Computed values

compound, symmetry, system, measured, theory, result
PtK2CsO2, Pnnm, -, -, r2SCAN+rVV10 shifted to the HSE06 gap, refractive index extrapolated to infinite wavelength 1.95; high-frequency dielectric constant 3.79; real part of the complex refractive index at 589 nm 1.93; birefringence Δn at long wavelengths 0.094; birefringence (λ = 589 nm) 0.145; direct absorption onset at α = 1 μm⁻¹ 1.70 eV
InZnPtRh, F-43m, -, -, r2SCAN meta-GGA, volume-specific absorption cross-section σ_abs/V of a small sphere in H₂O (400–700 nm) 19 μm²/μm³; volume-specific absorption cross-section σ_abs/V of a small sphere in H₂O (700–1350 nm) 7.6 μm²/μm³
VYSeS3, P-1, -, -, r2SCAN with spin–orbit coupling, energy separation of the spin-split valence bands 0.00 meV; valence-band spin-splitting strength αv 0.00 eV Å; CB spin splitting 0.00 meV; SOC-induced spin-splitting parameter α (conduction band) 0.00 eV Å
NbRhIn, Immm, -, -, r2SCAN meta-GGA, real part of the dielectric constant at a wavelength of 633 nm -1.8; ε″(633 nm) 26
Ca3SiAs4, Pnma, -, -, r2SCAN shifted to the HSE06 gap, index of refraction for a-polarized light (589 nm) 5.10; refractive index along the b axis at 589 nm 5.06; nc(589 nm) 4.34
CuPd12Hf3, P4/mmm, -, -, r2SCAN meta-GGA, interband ε2 at 0.5 eV 28; interband ε2 at 0.75 eV 29; interband ε2 at 1 eV 18; interband ε2 at 1.25 eV 13; interband ε2 at 1.5 eV 16; interband ε2 at 2 eV 30
SnGaPt, F-43m, -, -, r2SCAN meta-GGA, real part of the dielectric constant at a wavelength of 633 nm -3.8; ε″(633 nm) 13
AuPtSb, C2/m, -, -, r2SCAN meta-GGA, density of electronic states at εF 0.31 per eV per atom
Pd4Au5In, P-1, -, -, r2SCAN meta-GGA, n(In 5p) per atom summed over filled states 2.1; band center ε_5p − EF of occupied In states -4.12 eV
Pb2LaSbO6, R-3, 121Sb Mössbauer spectrum, -, r2SCAN meta-GGA, isomer shift (IS) at the Sb site relative to InSb 7.93 mm/s; quadrupole coupling eQV_zz at the Sb site 1.65 mm/s; principal component of the electric field gradient at the antimony site -3.77 ×10²¹ V/m²; (Vxx − Vyy)/Vzz at the Sb site 0.00
CsMgF3, Pm-3m, -, -, r2SCAN meta-GGA, principal component of the electric field gradient at the cesium site 0.00 ×10²¹ V/m²; principal component of the electric field gradient at the magnesium site 0.00 ×10²¹ V/m²; principal component of the electric field gradient at the fluorine site 6.86 ×10²¹ V/m²; (Vxx − Vyy)/Vzz at the F site 0.00
DyBe13, Fm-3c, -, -, r2SCAN meta-GGA, density of electronic states at εF 0.17 per eV per atom
Mn2CaAs2, I4/mmm, -, -, r2SCAN meta-GGA, DOS effective mass md* of the conduction band 1.3 m₀; effective density of states for electrons at room temperature 3.9e+19 cm⁻³; ΔE to next CB (same spin) 0.46 eV; mh 0.82 m₀; hole density-of-states effective mass 2.4 m₀; VB effective density of states at room temperature 9.1e+19 cm⁻³
Mg2Pt, Pnma, -, "Mg2Pt (I4/mcm): formation enthalpy = -195.6 kJ/mol (powder, 298 K, solution calorimetry in tin)", r2SCAN meta-GGA, heat of formation -0.71 eV per atom
RuLaSbO, P4/nmm, -, -, r2SCAN meta-GGA, L* value 70; CIELAB a* 13; CIE 1976 b* coordinate 3; CIELAB chroma 14
6H-perovskite Ru2LaBa3O9, -, -, -, r2SCAN meta-GGA, average Ba Bader charge 1.61 e; average La Bader charge 2.09 e; average Ru Bader charge 1.94 e; average O Bader charge -1.20 e
Np2LiCsTe4, Cmcm, -, -, r2SCAN+rVV10, "tellurium 5s band centre (filled states only, valence band top at zero) -10.62 eV; n(Te 5p) per atom summed over filled states 4.7; tellurium 5p band centre (filled states only, valence band top at zero) -2.15 eV"
Cr2MnO8, P-3, -, -, r2SCAN+U+rVV10, VB effective density of states at room temperature 5.4e+20 cm⁻³; splitting between the top valence band and the next same-spin band 0.01 eV; absolute energy difference between the majority- and minority-spin VBMs 0.04 eV
CuMnO3F, Imma, -, -, r2SCAN+U, crystal density 5.38 g/cm^3
Sn4In15Mg, P4/mmm, -, -, r2SCAN meta-GGA, interband ε2 at 3 eV 5.6; interband ε2 at 5 eV 1.1
MnAsSe4, C2/m, -, -, r2SCAN+rVV10, elastic stiffness C46 -5.0 GPa
Sn6YLa, P4/mmm, -, -, r2SCAN meta-GGA, elastic stiffness C11 77.2 GPa; elastic stiffness C12 52.4 GPa; elastic stiffness C13 52.6 GPa; elastic stiffness C33 77.2 GPa; elastic stiffness C44 32.5 GPa; elastic stiffness C66 31.7 GPa
AlMoNb14, P4/mmm, -, -, r2SCAN meta-GGA, calculated energy gap 0.00 eV
TiNb3Ru4, P4/mmm, -, -, r2SCAN meta-GGA, Ti 3d partial density of states at the Fermi level per eV per Ti atom 0.35; Nb 4d partial density of states at the Fermi level per eV per Nb atom 0.82; Ru 4d partial density of states at the Fermi level per eV per Ru atom 0.50